DFT results

rhombohedral CuTePSe (space group R3m, no. 160) (in the CuTeAsSe lattice) was studied in DFT (LDA), where its computed lowest direct bandgap equals 0.179 eV.
monoclinic C6Br4O6Ru2 (space group C2/m, no. 12) was studied in evGW0@r²SCAN, where its computed lowest direct bandgap equals 5.282 eV.
Within WC, tetragonal Hg2Pb2SeTe3 (space group P-4m2, no. 115) is found to have a computed lowest direct bandgap of 0.674 eV.
chalcopyrite CdSiAs2 (space group I-42d) was studied in DFT (PBEsol), where its computed lowest direct bandgap equals 0.585 eV. In experiments on CdSiAs2 (I-42d), the band gap is 1.6 eV (chalcopyrite, 298 K).
cubic VCsBr6 (space group F-43m, no. 216) was studied in hybrid DFT (HSE06), where its computed lowest direct bandgap equals 1.487 eV and its median energy of optical transitions equals 4.031 eV.
ε-InSe (under uniaxial strain of +3.6% in the [11-20] direction, other dimensions fixed) was studied in HSE06+D3, where its computed lowest direct bandgap equals 0.925 eV, its elastic strain energy equals 7.715 meV/atom and its uniaxial normal stress (compression negative) equals 2.224 GPa. In the lab, unstrained InSe (P-6m2) shows a band gap of 1.31 eV (4 K, near-band-edge photoluminescence peak).
Within LMBJ, tetragonal AgAlBa2O4 (space group P4/mmm, no. 123) is found to have a computed lowest direct bandgap of 3.422 eV.
tetragonal Ti2LaCsO6 (space group P4/mmm, no. 123) was studied in hybrid DFT (HSE06), where its computed lowest direct bandgap equals 3.037 eV.
rhombohedral SnZnSi2O6 (space group R-3, no. 148) was studied in rev-vdW-DF2, where its computed lowest direct bandgap equals 2.288 eV.
Within DFT (PBEsol), AgCuHgGeS4 (space group I-4) (-3% uniaxial strain along [100], other dimensions held) (remark: doubtful: the gap is so narrow that the bands may be crossed or inverted) is found to have a computed lowest direct bandgap of 0.044 eV.
orthorhombic Ba3SSe2 (space group Immm, no. 71) (shear strain of +3% between the [001] and [100] directions) was studied in DD-r²SCANH, where its computed lowest direct bandgap equals 3.631 eV.
AlO (space group Imm2) (-1% biaxial strain in the (010) plane) was studied in PBE0, where its computed lowest direct bandgap equals 3.963 eV.
Sr2MgH6 (space group P-3m1) (+2% uniaxial strain along [11-20], other dimensions held) was studied in hybrid DFT (HSE06), where its computed lowest direct bandgap equals 4.029 eV, its elastic strain energy equals 1.300 meV/atom and its uniaxial normal stress (compression negative) equals 1.862 GPa.
Ge3SeSTe (space group C2/c) was studied in hybrid DFT (HSE06), where its computed lowest direct bandgap equals 0.187 eV.
Within hybrid DFT (HSE06), tetragonal InN (space group P42/mnm, no. 136) (biaxially strained by -0.5% in the (001) plane) is found to have a computed lowest direct bandgap of 0.875 eV, an elastic strain energy of 0.548 meV/atom and an average in-plane normal stress (+ tensile, − compressive) of -0.933 GPa. In the lab, unstrained InN (P63mc) shows a band gap of 0.72 eV.
Within evGW0@PBEsol, monoclinic ordered Sc2Te0.5Se2.5 (space group C2, no. 5) is found to have a computed lowest direct bandgap of 2.296 eV and a median energy of optical transitions of 4.890 eV.
Within DFT (r2SCAN), monoclinic Sc2MgSe2Te2 (space group C2, no. 5) (in the MgAl2Se2Te2 lattice) is found to have a computed lowest direct bandgap of 1.913 eV.
Within B1WC, monoclinic In2Lu2SeS5 (space group Cm, no. 8) is found to have a computed lowest direct bandgap of 1.588 eV.
Within hybrid DFT (HSE06), delafossite GaCuO2 (space group R-3m, no. 166) (ε_[11-20] = +1.5%, uniaxial) is found to have a computed lowest direct bandgap of 3.747 eV, an elastic strain energy of 1.449 meV/atom and a uniaxial normal stress (compression negative) of 3.022 GPa. Measurements on GaCuO2 (Pna21) find an optical gap of 1.47 eV (at an unstated temperature, by diffuse reflectance, on a powder).
orthorhombic C26H18N4Ni (space group Cmc21, no. 36) (under 4.5 GPa pressure) was studied in r²SCAN+rVV10, where its computed lowest direct bandgap equals 1.243 eV.
monoclinic Bi2Se3 (space group P21/m, no. 11) was studied in hybrid DFT (HSE06), where its computed lowest direct bandgap equals 1.556 eV and its median energy of optical transitions equals 3.341 eV. Experimentally, Bi2Se3 (trigonal layered, R-3m) has a band gap of 0.2 eV (optical measurement).
C14H24Ge2 (space group C2/m) was studied in TASK, where its computed lowest direct bandgap equals 5.557 eV.
Within HLE17, PbCd3SeTe3 (space group Pmm2) is found to have a computed lowest direct bandgap of 2.099 eV.
tetragonal CoCsC4O4 (space group I-4, no. 82) (biaxially strained by -0.5% in the (001) plane) was studied in DFT (PBEsol), where its computed lowest direct bandgap equals 4.003 eV.
Within hybrid DFT (HSE06), Al2PSb (space group I-42d) (-0.8% uniaxial strain along [100]) is found to have a computed lowest direct bandgap of 1.835 eV, a directionally averaged hole effective mass (harmonic mean) of 0.353 m_e, an elastic strain energy of 0.374 meV/atom and a uniaxial normal stress (compression negative) of -0.598 GPa.
orthorhombic BiSbO2Se (space group Cmmm, no. 65) (biaxially strained by -1.5% in the (001) plane) was studied in B3PW91, where its computed lowest direct bandgap equals 2.041 eV.
monoclinic PtSn2Se6 (space group C2/m, no. 12) (biaxially strained by +2% in the (001) plane) was studied in hybrid DFT (HSE06), where its computed lowest direct bandgap equals 1.458 eV.
Within SCAN, cubic TaBiSr2O6 (space group Fm-3m, no. 225) is found to have a computed lowest direct bandgap of 2.589 eV.
Within TM, monoclinic HgPbBeSe3 (space group Cm, no. 8) is found to have a computed lowest direct bandgap of 1.598 eV.
tetragonal YNbO4 (space group I41/a) (+1% biaxial strain in the (001) plane) was studied in hybrid DFT (HSE06), where its computed lowest direct bandgap equals 5.572 eV and its median energy of optical transitions equals 9.783 eV. Measurements on unstrained YNbO4 (C2/c) find a band gap of 4.4 eV (transmittance).
Within hybrid DFT (HSE06), rhombohedral Al2B3P4As (space group R3m, no. 160) (biaxially strained by -1% in the (0001) plane) is found to have a computed lowest direct bandgap of 2.352 eV.
antiperovskite SnBa3O (space group Pm-3m, no. 221) (biaxially strained by +1.2% in the (110) plane) was studied in PBE0-1/3 (remark: doubtful: the k-mesh, or the interpolation on it, may be too coarse), where its computed lowest direct bandgap equals 0.644 eV.